compound & symmetry & case & observed & method & volume [Å³ per atom] \\
\hline
trigonal Pb$_3$Si$_5$C$_4$ & P3m1 & - & - & GGA-PBE & 17.9 \\
trigonal ordered Sn$_{0.5}$Ge$_{0.5}$Se$_2$ & P$\bar{3}$m1 & +2% equibiaxial strain in (0001) & - & PBE+D3(BJ) & 23.9 \\
rhombohedral HfV & R$\bar{3}$m & - & - & MACE-MPA-0 (machine-learned potential) & 18.2 \\
hexagonal sodium antimonide & - & +0.75% equibiaxial strain in (0001) & unstrained Na3Sb (P63/mmc): volume 29.48 Å³/atom (diffraction) & PBE+D3(BJ) & 28.3 \\
tetragonal NbWCr$_2$N$_2$ & P4/nmm & -0.75% equibiaxial strain in (100) & - & r²SCAN & 10.7 \\
orthorhombic ordered Hf$_{0.25}$Zr$_{0.5}$Ti$_{0.25}$O$_2$ & C222 & C222-ordered, unlike-pair fraction 100% & - & GGA-PBEsol & 13.4 \\
orthorhombic CoCuSi$_2$ & Pmc2$_1$ & +0.75% equibiaxial strain in (001) & - & PET-OMAD-S (machine-learned potential) & 12.3 \\
rhombohedral MoTeSe & R3m & - & - & MACE-MPA-0+D3(BJ) (machine-learned potential) & 22.1 \\